Computed values

Crystal	Symmetry	Case	Functional	Remark	Result	observed
Al-doped 4H-SiC (10^17.5 cm⁻³) grown at 2200 °C with an anion share of 1	-	-	our DFT code (r2SCAN)	-	decimal logarithm of the hole number density per cubic centimetre 17.09; log10 of the compensating charge concentration in cm⁻³ 13.72; dopant supersaturation -2.24 eV	-
NaMgScBr6	C2	-	r2SCAN+rVV10	-	atomic volume 29.1 A^3/atom	-
Li3Sr3Si2P2	R3m	-	r2SCAN meta-GGA	-	heat of formation -0.76 eV atom⁻¹	-
Sm2O2Te	I4/mmm	-	r2SCAN meta-GGA	-	crystal density 7.46 g/cm^3; formation energy ΔE_cp relative to the most competing phases -159 meV atom⁻¹	-
Zr5Al4	P63/mcm	(10-12) surface	r2SCAN meta-GGA	perhaps lowered by a distortion	γ_surf 1.83 J/m^2	-
CuGaCl4	C2221	-	r2SCAN meta-GGA	-	atomic volume 25.5 A^3/atom	CuGaCl4 (P-42c): volume 24.90 Å³/atom (288 K, diffraction)
RbSbF6	R-3	-	HSE06 hybrid DFT	-	calculated E_gap 7.77 eV	-
hole-doped H/Si2/Cl (12.5×10¹² cm⁻²) at a strain of +1%	-	-	Quantum ESPRESSO (PBE, charged gate)	-	gate voltage V_g -1.20 V; capacitive equivalent oxide thickness (CET) 1.74 nm	-
K6Gd4O9	P2/m	native O interstitial (O(i))	r2SCAN meta-GGA	-	binding energy E_b of one inserted O atom 1.10 eV; V(host + one O atom) − V(host) 5.5 Å^3; net cell magnetic moment change ΔM for one added O atom 0.00 Bohr magnetons	-
Li3LuI6	C2/m	Te substitutional on I (Te(I))	r2SCAN+rVV10	-	emission linewidth at RT 0.47 eV; total Huang-Rhys (HR) factor of the defect centre 32.1	-
silver-doped SnS with a dopant concentration of 10^19.7 cm⁻³, annealed at 350 °C after growth at 500 °C, an anion share of 1 and a hydrogen partial pressure of 10^−4 bar	-	-	VASP (PBEsol)	hydrogen from H2 or its compound with the anion, whichever gives it the lower chemical potential	decimal logarithm of the hole number density per cubic centimetre 19.86; log10 of the compensating charge concentration in cm⁻³ 15.28; log10 concentration at the solubility limit (at./cm³) 19.51; dopant supersaturation 0.0403 eV	-
Cs2F	P-3m1	-	vdW-DF3-opt2	-	crystal density 3.42 g/cm^3; total density of states (TDOS) at E_F 0.436 per eV per atom	-